DFT-r2SCAN gives Ba2PtO3 [Imm2] a shear modulus of 46 GPa and a Young's modulus of 120 GPa. r²SCAN+rVV10 gives Ba<sub>2</sub>Cd [I4/mmm] a net moment of 0.00 μB/atom. DFT-r2SCAN gives LiHfAl6 [Fm-3m] a volume of 16.4 Å³/atom. DFT-r2SCAN predicts that TlSrCl3 [Pnma] has an energy of formation of -2.17 eV/atom. DFT-r2SCAN gives TbFeAl [Amm2] an energy of formation of -0.29 eV/atom. DFT-r2SCAN predicts that Hf<sub>2</sub>Mo<sub>2</sub>C<sub>3</sub> [C2/m] has a shear modulus of 131 GPa and a Young's modulus of 328 GPa. the study of doping limits (r²SCAN, against HSE06's band edges) gives CuAlTe<sub>2</sub> [I-42d] a n-type doping limit below the conduction-band bottom of 1.30 eV, a p-type doping limit above the valence-band top of -0.30 eV and a higher doping limit of 1.30 eV. HSEsol predicts that wurtzite BeO [P6<sub>3</sub>mc] has a volume of 6.7 Å³/atom. Experiment gives it a volume of 6.90 Å³/atom (diffraction). band alignment in G0W0 (on r²SCAN's bands) gives a Bi<sub>2</sub>GeTe<sub>4</sub>(0001) slab [R-3m] an ionisation energy by G0W0 of 5.33 eV, an electron affinity by G0W0 of 4.56 eV, a barrier for holes from silicon by G0W0 at the most stable face of -0.61 eV, a limiting barrier from silicon by G0W0 of -0.61 eV and a barrier for electrons from silicon by G0W0 at the most stable face of 0.06 eV. DFT-r2SCAN gives Ca<sub>2</sub>ZnSi<sub>2</sub>O<sub>7</sub> [P-42<sub>1</sub>m] a depth of the self-trapped hole's level of 2.29 eV and a hole self-trapping energy of 0.931 eV. DD-RSH-CAM with spin-orbit coupling gives As<sub>2</sub>Te<sub>2</sub>S [C2/m] a calculated excess of the least direct gap over the band gap by DD-RSH-CAM of 0.07 eV. the study of a defect (r²SCAN, against HSE06's band edges) gives Zn vacancy in chalcopyrite ZnSnP2 [I-42d] a defect's formation energy in mid-gap, under the growth that favours it of 1.80 eV. r²SCANh gives SrMg15Se8S8 [Fmm2] a calculated band gap of 3.82 eV. DFT-r2SCAN predicts that Sc5Se7 [C2/m] has a net moment of 0.00 μB/atom. DFT-r2SCAN predicts that Y<sub>3</sub>Ge<sub>5</sub> [Fdd2] has an energy of formation of -0.77 eV/atom. DFT-r2SCAN predicts that ZrNbAg [P4/nmm] has a bulk modulus of 130 GPa. a Pourbaix diagram (r²SCAN, with tabulated energies of ions and oxides) predicts that Nb<sub>3</sub>Al<sub>2</sub>C [P4<sub>1</sub>32] (pH: 7) has a driving force to decompose in water at pH 7 and 1.23 V of 7.55 eV per atom, a share of its atoms other than O and H that dissolve or leave as gas at pH 7 and 1.23 V of 17 % and a volume of the solids with oxygen that it turns into at pH 7 and 1.23 V, over its own of 2.1. the study of adsorption in HSE06+D4 (starting from r²SCAN's structures) predicts that an Y<sub>2</sub>B<sub>4</sub>C(112) slab [Immm] has an adsorption energy of O by HSE06+D4 of -2.61 eV. DFT-r2SCAN predicts that Cu4Zn [I4/m] has a net moment of 0.00 μB/atom. r²SCAN+U predicts that Li<sub>3</sub>CoMn<sub>2</sub>O<sub>6</sub> [C2] has a net moment of 0.00 μB/atom. a fit to the RPA's screening (on r²SCAN's bands) gives aluminum chloride [Cmcm, No. 63] an inverse range of the screening of 1.26 Å⁻¹. r²SCAN+rVV10 gives Pb<sub>2</sub>Bi<sub>2</sub>S<sub>5</sub> [Pnma] an energy of formation of -0.53 eV/atom. DFT-HSE06 gives BaAl<sub>4</sub>Sb<sub>2</sub>O<sub>12</sub> [I4/m] a calculated least direct gap of 5.57 eV, a calculated band gap with spin-orbit coupling of 5.57 eV, a density of 5.29 g/cm³ and an energy above competing phases of -11 meV/atom. r²SCAN+rVV10 predicts that Ba<sub>8</sub>Bi<sub>5</sub>S [I-4] has a shear modulus of 14 GPa and a Young's modulus of 36 GPa.